PET-OMat-S (machine-learned potential) run on MnFe3Pd2Ni2 (space group No. 99) finished: elastic constant C44 = 98.91 GPa, Poisson's ratio (Hill average) = 0.232, longitudinal speed of sound in a polycrystal = 4.805 km/s, transverse speed of sound in a polycrystal = 2.838 km/s, elastic Debye temperature = 400.5 K
LDA run on InGaAlAs3 (space group No. 156) finished: elastic constant C44 = 32.11 GPa, Poisson's ratio (Hill average) = 0.270, Vickers hardness (empirical estimate) = 5.547 GPa, longitudinal speed of sound in a polycrystal = 4.817 km/s, transverse speed of sound in a polycrystal = 2.702 km/s, elastic Debye temperature = 310.4 K
PET-OMat-S (machine-learned potential) run on CoNi3Si2 (space group P-3m1) finished: elastic constant C44 = 60.52 GPa
MACE-MPA-0 (machine-learned potential) run on KLaNb2O6 (space group No. 123) finished: elastic constant C44 = 46.54 GPa
PBEsol run on TiN, keeping the HfN lattice finished: elastic constant C44 = 135.3 GPa, Poisson's ratio (Hill average) = 0.152, longitudinal speed of sound in a polycrystal = 7.607 km/s, transverse speed of sound in a polycrystal = 4.874 km/s, elastic Debye temperature = 710.0 K; vs expt.: unstrained TiN (B1, Fm-3m): Debye temperature = 636 K (calorimetric, computed per mole of metal atoms, not per mole of all atoms, low-temperature specific heat); unstrained TiN (cubic, Fm-3m): Poisson's ratio = 0.19
LDA run on Al finished: elastic constant C44 = 39.62 GPa; vs expt.: C44 = 28.3 GPa (at room temperature, on a single crystal)
PET-MAD-S 1.6 (machine-learned potential) run on CuAl5 (space group No. 164) finished: elastic constant C44 = 15.52 GPa, Poisson's ratio (Hill average) = 0.370, longitudinal speed of sound in a polycrystal = 5.894 km/s, transverse speed of sound in a polycrystal = 2.681 km/s, elastic Debye temperature = 363.4 K
PET-MAD-S 1.6 (machine-learned potential) run on Lu2ScTl9 (space group No. 164) finished: elastic constant C44 = 9.42 GPa, Poisson's ratio (Hill average) = 0.398, longitudinal speed of sound in a polycrystal = 2.324 km/s, transverse speed of sound in a polycrystal = 0.957 km/s, elastic Debye temperature = 109.8 K